## monoclinic Li$_{5}$CSe$_{2}$ (C2/m)
r2SCAN meta-GGA results
net spin moment: 0.00 Bohr magnetons per atom

## monoclinic CaCoSi$_{2}$O$_{6}$ (C2/c)
r²SCAN+U+rVV10 results
atomic volume: 11.0 Å³/atom
lab value: volume = 11.09 Å³/atom (diffraction)

## orthorhombic FeS (iron(II) sulfide) (Pnma)
r2SCAN meta-GGA results
enthalpy of formation: -0.51 eV per atom
lab value: FeS (α, P-62c): formation enthalpy = -95.1 kJ/mol

## rhombohedral Ba$_{2}$TmBiO$_{6}$ (R$\bar{3}$)
DFT (PBE) results
crystal density: 7.78 g/cc
energy above the convex hull of competing phases: -81 meV per atom

## monoclinic NiMnO(SO$_{4}$) (C2/c)
r²SCAN+U results
calculated direct band gap: 2.16 eV

## RbBaAlF6 (F-43m)
r2SCAN meta-GGA results
atomic volume: 15.1 Å³/atom

## Hf(HPO3)2 (P-3)
HSE06 hybrid DFT results
calculated bandgap: 6.97 eV

## triclinic KHgInO$_{3}$ (P$\bar{1}$)
r2SCAN meta-GGA results
bulk elastic modulus: 51 GPa

## rhombohedral Sr$_{2}$PbI$_{6}$ (R$\bar{3}$m)
r²SCAN+rVV10 results
atomic volume: 44.3 Å³/atom

## rhombohedral MnInO$_{3}$ (indium manganite) (R3)
r²SCAN+U results
atomic volume: 11.5 Å³/atom

## KScTi2O6 (Pmc21)
r2SCAN meta-GGA results
calculated bandgap: 3.13 eV

## orthorhombic TaIrB$_{2}$ (Pnma)
DFT (PBE) results
bulk elastic modulus: 293 GPa

## trigonal RbBiMgPdO$_{6}$ (P312)
r²SCAN+rVV10 results
G: 29 GPa
Young's modulus E: 73 GPa

## trigonal SrMn$_{2}$P$_{2}$ (P$\bar{3}$m1)
r²SCAN+rVV10 results
atomic volume: 20.9 Å³/atom

## orthorhombic TmMnGe (Pnma)
r2SCAN meta-GGA results
enthalpy of formation: -0.71 eV per atom

## NaCuFe2Te3S (Cm)
r2SCAN meta-GGA results
largest atomic magnetic moment: 3.28 μ_B
saturation magnetic polarisation J$_{s}$: 0.00 T
magnetic energy difference ΔE = E$_{other}$ − E$_{FM}$ (lowest-energy other order): -339 meV per magnetic atom